Calculated properties

half-Heusler HfPtSn; r²SCAN (remark: without LO-TO splitting); highest Γ-point phonon frequency 171 1/cm
GeSi11 [Pmm2], +3% uniaxial strain along [010]; GGA-PBEsol (remark: without LO-TO splitting); highest Γ-point phonon frequency 501 1/cm
Cu2PbGeS4 [I-4, no. 82], (001)-plane biaxial strain: +2.4%, cell clamped out of plane; PET-MAD-S 1.6 (machine-learned potential) (remark: without LO-TO splitting); highest Γ-point phonon frequency 312 1/cm
ordered AlP0.25Sb0.75 [P-4m2, no. 115]; GGA-PBEsol (remark: without LO-TO splitting); highest Γ-point phonon frequency 376 1/cm
wurtzite aluminum phosphide [P63mc, no. 186]; r²SCAN (remark: without LO-TO splitting); highest Γ-point phonon frequency 439 1/cm
Pb3S2Se [P-3m1, no. 164], +1.5% strain along the [0001] axis, no transverse cell relaxation; GGA-PBEsol (remark: without LO-TO splitting); highest Γ-point phonon frequency 225 1/cm
titanium orthosilicate [P321, no. 150]; MACE-MPA-0 (machine-learned potential) (remark: without LO-TO splitting); highest Γ-point phonon frequency 1126 1/cm
GeSi5 [Imm2, no. 44], +3% strain applied along the [001] axis; GGA-PBE (remark: without LO-TO splitting); highest Γ-point phonon frequency 489 1/cm
CuGaAl [Pmmm]; PET-OMAD-S (machine-learned potential) (remark: without LO-TO splitting); highest Γ-point phonon frequency 333 1/cm
GaAlAsSb [R3m, no. 160], biaxially strained by +1.6% in the (0001) plane; GGA-PBE (remark: without LO-TO splitting); highest Γ-point phonon frequency 307 1/cm
ScIn2GaO6 [R3, no. 146], biaxially strained by -2.4% in the (0001) plane; SevenNet-l3i5 (machine-learned potential) (remark: without LO-TO splitting); highest Γ-point phonon frequency 629 1/cm
SiCl3 [C2/m, no. 12]; SevenNet-l3i5+D3(BJ) (machine-learned potential) (remark: without LO-TO splitting); highest Γ-point phonon frequency 570 1/cm
hexagonal-diamond germanium, (0001)-plane biaxial strain: +3.6%, cell clamped out of plane; SevenNet-l3i5 (machine-learned potential) (remark: without LO-TO splitting); highest Γ-point phonon frequency 214 1/cm; vs experimental value: unstrained Ge (4-layer polytype, P63/mmc): highest zone-centre phonon 299 cm⁻¹ (powder, Raman)
MnSnSe3 [R3, no. 146]; MACE-MPA-0 (machine-learned potential) (remark: without LO-TO splitting); highest Γ-point phonon frequency 192 1/cm
TaCrN2 [P4/mmm, no. 123]; PET-OMat-S (machine-learned potential) (remark: without LO-TO splitting); highest Γ-point phonon frequency 491 1/cm
MoIrSi [F-43m]; MACE-MPA-0 (machine-learned potential) (remark: without LO-TO splitting); highest Γ-point phonon frequency 270 1/cm